DFT-LDA gives Br3 I1 Si1 Sr4 (P-43m) an a-axis lattice constant of 7.119 Å.
r2SCAN+D3(BJ) gives the (110) surface of CsCl-type CsBr (9.0 Å film) an E_vac − E_CBM of 0.76 eV.
DFT (PBE) gives Hg substituting for Ga in GaAl3P3As (Pmm2) (1 in 4) an a-axis lattice constant of 3.958 Å, a lattice parameter b of 3.926 Å, a lattice constant c of 11.21 Å, a mean dopant-site bond length (CN = 4) of 2.550 Å and a relative change in volume per atom of 1.262 %.
HSE06@PBE gives the (010) surface of GaAl2As3 (Imm2) (18.3 Å film) an E_vac − E_CBM of 3.93 eV.
DFT (r2SCAN) predicts that O10 Ti1 V2 W1 (Pmn2_1) has an E_f of -2.49 eV per atom.
DFT (r2SCAN) gives a sheet of Ga2TeSe (remark: doubtful) an E_vac − E_CBM of 4.05 eV.
DFT (PBEsol) gives the (110) surface of As1 S2 Sb2 (C2/m) (3.7 Å film) a WF of 4.91 eV.
DFT (PBE) predicts that Bi4O4TeSe (Cmmm) (remark: doubtful: it includes the strain energy of another functional's geometry) has an excess enthalpy over a mechanical mixture of I4/mmm Bi2O2Se and I4/mmm Bi2O2Te of 8.211 meV atom⁻¹.
r2SCAN+D3(BJ) predicts that the (111) surface of fcc Au (9.5 Å film) has a WF of 5.13 eV. Experimentally, the (111) surface of Au (Fm-3m) has a work function of 5.31 eV (fcc, (111) face).
PET-MAD-S 1.6 (machine-learned potential) predicts that K2PbSiTe4 (C2/m) has a lowest zone-center optical phonon frequency (negative if imaginary) of 49.79 1/cm.
r2SCAN+D3(BJ) predicts that Zn at the B position (site 3 of 3) in GaB5As6 (Pmm2, orthorhombic) (sublattice concentration 1/10) has a calculated largest gap near EF of 0.565 eV and a calculated highest occupied to lowest unoccupied eigenvalue gap of 0.000 eV.
PBE0@PBE predicts that wurtzite SnC has a calculated band gap of 2.53 eV.
DFT (r2SCAN) predicts that the (10-10) surface of RuNi (R-3m) (4.5 Å film) (remark: doubtful: it includes the strain energy of another functional's geometry) has a surface energy per unit area of 2.72 J m⁻².
DFT-LDA gives the Si_Ga defect (site 2 of 3) in ordered Ga0.75Al0.25P (P3m1) (8.33% Si) (remark: doubtful) a total spin magnetic moment of the cell of 0.133 μB and a highest spin moment of any atom of 0.026 μB.
DFT (PBE) gives the (111) surface of H6 Mg2 Os1 (Fm-3m) (15.3 Å film) an ionization potential (IP) of 5.16 eV.
DFT (PBE) gives the (100) surface of Mo5 Ti2 (C2/m) (9.8 Å film) a WF of 3.77 eV.
DFT (PBEsol) gives the (100) surface of GeSiO4 (Pmn21) (7.0 Å film) a ⟨dNN⟩ of 1.771 Å, an extent of the slab's atomic coordinates along the surface normal of 6.139 Å and a shortest interatomic distance of 1.662 Å.
DFT-LDA gives a sheet of 3R-NbS2 (R3m) (1 layer) (remark: doubtful: it includes the strain energy of another functional's geometry) an E_f of -1.19 eV per atom.
r2SCAN+D3(BJ) gives the V_Si (q = 0) defect (4-fold site) in Ge1 N4 Si2 (Imma) (56-atom cell) a calculated largest gap near EF of 1.757 eV and a calculated highest occupied to lowest unoccupied eigenvalue gap of 0.000 eV.
PBEsol+D3 predicts that the (110) surface of alpha-CuInSe2 (8.3 Å film) has an E_vac − E_CBM of 4.49 eV. In experiments on CuInSe2 (chalcopyrite, I-42d), the electron affinity is 4.58 eV (300 K).
WC gives the (110) surface of Ru2CoPtAl4 (P4/mmm) (10.5 Å film) (remark: doubtful: it includes the strain energy of another functional's geometry) a surface energy per unit area of 2.16 J m⁻².
DFT (PBEsol) gives β-Ge3N4 an a-axis lattice constant of 8.056 Å and a lattice constant c of 3.084 Å. In the lab, it shows a = 8.038, c = 3.074 Å (β).
DFT (PBEsol) gives the (010) surface of N3 Nb1 Ti1 Zr1 (Imm2) (8.8 Å film) a WF of 2.70 eV.
PBEsol+D3(BJ) predicts that a sheet of gamma-InSe (2 layers) has a calculated band gap of 1.00 eV. Measurements on InSe (layered, R3m) find an optical gap of 1.73 eV (few layers, 3 layers, 8 K, photoluminescence).
DFT (PBE) gives the Sn_Al defect (site 1 of 4) in Al5 Ta3 (Pmmm) (10% Sn) an a-axis lattice constant of 3.886 Å, a lattice parameter b of 4.136 Å, a lattice constant c of 8.366 Å, a mean dopant-site bond length (CN = 12) of 2.929 Å and a relative change in volume per atom of 2.541 %.
r2SCAN+D3(BJ) predicts that the P_Se defect (next to 2 Ge and 1 Sn) in ordered Sn0.5Ge0.5Se2 (P2/m) (1 in 16) has an electronic DOS in a window of about ±0.4 eV centered on the Fermi energy of 0.358 states/eV per atom.
DFT (PBEsol) gives the In_Al defect (site 1 of 4) in Al7 Cu1 (C2/m) (1 in 21) a substitution energy of 0.78 eV.
DFT (PBE) gives the V_O (q = 0) defect (site 2 of 6) in Nb1 O8 Ti3 (Pmm2) (24-atom cell, from the pure elements) an E_form of 5.97 eV.
DFT (r2SCAN) predicts that a neutral Ti vacancy in TiWN (P3m1) (27-atom cell, from the pure elements) (remark: doubtful: it includes the strain energy of another functional's geometry) has an E_form of 3.07 eV.
rev-vdW-DF2 predicts that Ge1 S2 Sb2 Te2 (R3m) has a calculated largest gap near EF of 0.347 eV and a calculated highest occupied to lowest unoccupied eigenvalue gap of 0.347 eV.
PET-OMat-S (machine-learned potential) gives Nb1 S4 W1 (Cm) (remark: doubtful: it includes the strain energy of another functional's geometry) an E_f of -0.91 eV per atom.
DFT (PBEsol) gives Na1 S2 Y1 (R-3m) an a-axis lattice constant of 3.934 Å, a lattice constant c of 19.75 Å, a calculated density of 3.312 g/cm3, a ⟨dNN⟩ of 2.765 Å and a mean bond length at the Y site for 6-fold coordination of 2.722 Å. In experiments on it, a = 3.968, c = 19.89 Å (α-NaFeO2 type, X-ray diffraction).